At the rSCAN level, PbSi5GeC5 [Cm, No. 8] (remark: doubtful: it includes the strain energy of another functional's geometry) shows an alloy formation enthalpy from the Cm parent compounds PbSi5Ge6 and PbSi5C6 of 293.4 meV per atom.
At the optB88-vdW level, a neutral Si vacancy defect (Vac_Si) in NbSiC2 [P63mc, No. 186] (calculated in a cell of 32 atoms) shows an electronic density of states near the Fermi level (within about 0.4 eV) of 0.385 states/eV per atom.
According to optB88-vdW, the In3GaAs2Sb2(010) surface [Cm, No. 8] (t_film = 8.8 Å) has an electron affinity χ of 3.98 eV.
At the PET-MAD-S 1.6 (machine-learned potential) level, Tl4C2TeS [R3m, No. 160] shows an enthalpy of formation of 0.72 eV/atom.
According to DFT-PBEsol, As substituting for Ge (site 5 of 6) in Sn5SiGe6 [P3m1] (16.7% As) has a calculated highest occupied to lowest unoccupied eigenvalue gap of 0.000 eV.
At the DFT-r2SCAN level, Li3PSe4 [I-42m] shows a highest zone-center phonon frequency of the computed cell of 433.4 cm⁻¹.
At the DFT-PBE level, the 4H-germanium(0001) surface [P63/mmc, No. 194] (13.3 Å slab, dangling bonds saturated with H) shows an ionisation energy of 4.36 eV.
At the LAK level, CsK3P2O6F2 [Pmn21, No. 31] (remark: doubtful: it includes the strain energy of another functional's geometry) shows an enthalpy of formation of -2.64 eV/atom.
At the DFT-PBEsol level, Sb on the Sn site (Sb_Sn) in AuSn4 [C2/c, No. 15] (1/24 substitution) shows a cell length a of 6.534 Å, a b lattice parameter of 11.82 Å, a unit-cell parameter c of 6.457 Å, an average distance from the impurity site to the 4 nearest atoms of 2.970 Å and an atomic volume change ΔΩ/Ω0 of -0.046 %.
According to DFT-PBE, Ta substituting for Zr in Zr2MoRh3 [R-3m] (under -1.5% of biaxial strain in the (0001) plane ({111} on the underlying cubic axes), 1 in 8) has a cell length a of 5.265 Å, a unit-cell parameter c of 12.51 Å, an average distance from the impurity site to the 16 nearest atoms of 3.071 Å and an atomic volume change ΔΩ/Ω0 of -0.360 %.
According to DFT (LDA), the (11-20) surface of MgSnN2 [R3m] (6.7 Å film) has an electron affinity χ of 4.91 eV.
At the DFT-PBEsol level, the (100) surface of TiTa2Nb2N5 [C2/m] (13.9 Å film) shows an average nearest-neighbor distance of 2.092 Å, a z_max − z_min of the slab's atomic positions of 13.11 Å and a closest atom–atom distance of 1.990 Å.
According to PBE+D3(BJ), a two-dimensional structure of PtSTe [P63mc, No. 186] (1L) has a cleaving energy of 1.11 J m-2.
As measured, Al0.25Ga0.75N (alloy, amorphous) has an optical gap of 4.1 eV (film, from transmission cutoff near 300 nm, UV-visible transmission). At the r2SCAN+D4 level, the (010) surface of Ga3AlN4 [C2/m] (7.5 Å film) (remark: doubtful: so small a gap may close between the k-points) shows a calculated Eg of 0.05 eV.
At the PBE+D3(BJ) level, As substituting for Se (site 2 of 2) in MoSSe [P-6m2] (1 in 12) shows a substitution energy of 1.50 eV.
Experiment gives Mg0.5Zn0.5 (phase not stated) a band gap of 0 eV (metallic, no gap). According to DFT-PBEsol, ordered Mg0.5Zn0.5 [Pmmn, No. 59] has a calculated Eg of 0.00 eV.
According to DFT (LDA), the Ti4CN3(110) surface [P4/mmm, No. 123] (t_film = 4.3 Å) has a vacuum work function of 3.20 eV.
At the DFT-HSE06 level, Si on the P site (Si_P) in HfPN3 [Amm2, No. 38] (1/6 substitution) (remark: doubtful) shows a total magnetization of the cell of 0.005 Bohr magnetons and a largest single-site spin moment (m_max) of 0.014 Bohr magnetons.
According to DFT-PBEsol, BeFeCo2 [Fm-3m] has a largest single-site spin moment (m_max) of 2.485 Bohr magnetons and a highest zone-center phonon frequency of the computed cell of 448.7 cm⁻¹.
In experiments on CuInW2O8 (C2/c), a = 9.658, b = 11.65, c = 4.986 Å (X-ray diffraction, on the paper's own axes). According to DFT-PBEsol, CuInW2O8 [C2/c, No. 15] has a cell length a of 9.545 Å, a b lattice parameter of 11.63 Å, a unit-cell parameter c of 4.979 Å, a ρ_calc of 8.101 g/cc, an average nearest-neighbor distance of 1.899 Å and a ∠(a, c) of the conventional cell of 91.63 °.
According to rSCAN, D022 tantalum trialuminide has an electronic density of states near the Fermi level (within about 0.2 eV) of 0.137 states/eV per atom.
At the DFT-PBE level, the (110) surface of MnZn [Pm-3m] (12.5 Å film) (remark: doubtful: it includes the strain energy of another functional's geometry) shows a surface energy of 1.53 J m-2.
At the DFT-PBEsol level, neutral Al on the Ga site (Al_Ga) (site 6 of 7) in ordered Ga0.875Al0.125P [P3m1, No. 156] (48-atom supercell, elemental reference states) shows a formation enthalpy of -0.34 eV.
At the PET-MAD-S 1.6 (machine-learned potential) level, ordered Sn0.125Si0.875 [Fmm2, No. 42] shows a volume of 21.7 Å^3/atom.
At the PET-OMAD-S (machine-learned potential) level, the MoRuAl4(100) surface [Cmmm, No. 65] (t_film = 6.8 Å) shows a surface energy of 1.85 J m-2.
According to rSCAN, Bi on the Sn site (Bi_Sn) (site 1 of 2) in HfSn3O8 [Cmmm, No. 65] (1/6 substitution) (remark: doubtful) has a total magnetization of the cell of 0.439 Bohr magnetons and a largest single-site spin moment (m_max) of 0.075 Bohr magnetons.
At the rSCAN level, the titanium orthosilicate(010) surface [Cmmm, No. 65] (t_film = 12.7 Å) shows an ionisation energy of 8.10 eV.
According to DFT-r2SCAN, the YScInN3(010) surface [Imm2, No. 44] (t_film = 7.0 Å) has an ionisation energy of 3.95 eV.
According to EAM (force field), TiTa2W3 [P2/m] has a volume of 16.8 Å^3/atom.
At the DFT-HSE06 level, ordered AgCl0.5I0.5 [P4mm, No. 99] shows a calculated Eg of 2.51 eV.
According to DFT-PBEsol, the ordered Hf0.5Ti0.5Si(010) surface [Pmn21, No. 31] (t_film = 13.3 Å) has a surface energy of 2.85 J m-2.
According to revTPSS, the rutile magnesium fluoride(001) surface (t_film = 4.6 Å) has an ionisation energy of 7.60 eV.